Compound; Space group; lab value; Method; Result
Pt2Ge3; P-3m1; -; PBE; "volumetric mass density 10.98 g/cm³; nearest-neighbor distance averaged over all atoms 2.592 Å; unit-cell parameter a 4.173 Å; unit cell dimension c 6.095 Å; mean Pt-site bond distance (CN = 11) 2.963 Å"
NbHfCN; P4/mmm; -; r²SCAN; "volumetric mass density 10.75 g/cm³; nearest-neighbor distance averaged over all atoms 2.234 Å; unit-cell parameter a 3.206 Å; unit cell dimension c 4.468 Å; mean Hf-site bond distance (CN = 6) 2.256 Å"
KBBF (KBe2BO3F2); R32; density = 2.41 g/cm³ (single crystal), a = 4.427, c = 18.744 Å; PBE; "volumetric mass density 2.285 g/cm³; nearest-neighbor distance averaged over all atoms 1.612 Å; unit-cell parameter a 4.459 Å; unit cell dimension c 19.49 Å; mean K-site bond distance (CN = 6) 2.809 Å"
GeSn4SeTe4; I4mm; -; PBE; "volumetric mass density 6.036 g/cm³; nearest-neighbor distance averaged over all atoms 2.960 Å; unit-cell parameter a 4.442 Å; unit cell dimension c 31.70 Å; mean Ge-site bond distance (CN = 6) 3.127 Å"
SiSn; C2/m; -; r²SCAN; "volumetric mass density 4.521 g/cm³; nearest-neighbor distance averaged over all atoms 2.481 Å; unit-cell parameter a 13.97 Å; unit-cell parameter b 4.255 Å; unit cell dimension c 7.354 Å; angle β between the conventional lattice vectors a and c 99.38 °"
Mo4S3; R-3m; -; PBE+D3(BJ); "volumetric mass density 7.488 g/cm³; nearest-neighbor distance averaged over all atoms 2.431 Å; unit-cell parameter a 3.056 Å; unit cell dimension c 39.48 Å; average first-shell bond length around the S site 2.477 Å"
AlIn2Sb3; I-4m2; -; PBEsol; "volumetric mass density 5.255 g/cm³; nearest-neighbor distance averaged over all atoms 2.751 Å; unit-cell parameter a 4.530 Å; unit cell dimension c 19.15 Å; mean Sb-site bond distance (CN = 4) 2.772 Å"
In2O3; C2/m; In2O3 (cubic, Tl2O3 type, Ia-3): density = 7.143 g/cm³; PBE; volumetric mass density 6.383 g/cm³
TlO4F; F-43m; -; PBE; "volumetric mass density 4.726 g/cm³; nearest-neighbor distance averaged over all atoms 2.125 Å; unit-cell parameter a 7.392 Å; mean F-site bond distance (CN = 4) 2.020 Å"
VNb; Pm-3m; -; PBE; "volumetric mass density 7.517 g/cm³; nearest-neighbor distance averaged over all atoms 2.743 Å; unit-cell parameter a 3.167 Å; mean V-site bond distance (CN = 8) 2.743 Å"
NbHfN2; P3m1; -; PBE; "volumetric mass density 8.815 g/cm³; nearest-neighbor distance averaged over all atoms 2.058 Å; unit-cell parameter a 3.320 Å; unit cell dimension c 5.909 Å"
L10 ZnPt; P4/mmm; a = 2.864, c = 3.51 Å (diffraction); PBEsol; "volumetric mass density 15.49 g/cm³; nearest-neighbor distance averaged over all atoms 2.651 Å; unit-cell parameter a 2.843 Å; unit cell dimension c 3.456 Å; mean Pt-site bond distance (CN = 12) 2.715 Å"